DFT results

- copper scandium gallium oxide Cu<sub>2</sub>ScGaO<sub>4</sub> (No. 149): MACE-MPA-0 (machine-learned potential) bulk elastic modulus 131 GPa
- Mn<sub>6</sub>ZnGeC<sub>2</sub> (No. 123): revPBE (remark: doubtful: it includes the strain energy of another functional's geometry) formation energy from the elements 0.02 eV/atom
- γ-CuBr: GGA-PBE average volume per atom 23.4 Å^3/atom [expt.: volume 23.09 Å³/atom (diffraction)]
- gallium selenide GaSe, two-dimensional (2D) nanosheet, uniaxial Δa/a<sub>0</sub> = +1%, with a the shortest lattice vector: HSE06@PBE calculated min. direct gap 2.793 eV
- lithium manganese oxide LiMnO<sub>2</sub> (No. 2): GGA-PBE largest atomic spin magnetic moment 3.868 μB [expt.: LiMnO2 (Pmmn): ordered moment 3.69 μB (for Mn, 11 K, neutron powder diffraction)]
- GaAl<sub>2</sub>B<sub>2</sub>As<sub>5</sub> (No. 44), under uniaxial strain of -2% in the [100] direction: GGA-PBEsol (remark: doubtful: the gap is so narrow that the bands may be inverted) conduction-band effective mass 0.36 mₑ
- Hg<sub>2</sub>SSe (No. 115): PET-OMAD-S (machine-learned potential) bulk elastic modulus 53 GPa
- HfCrNO (R3m), on the lattice of HfTiNO: LAK DOS within ~0.2 eV of E<sub>F</sub> 0.362 states/eV per atom, average Fermi velocity 2.940 10⁵ m/s, spin polarisation of the electronic states near the Fermi level -90.23 %, largest atomic spin magnetic moment 1.393 μB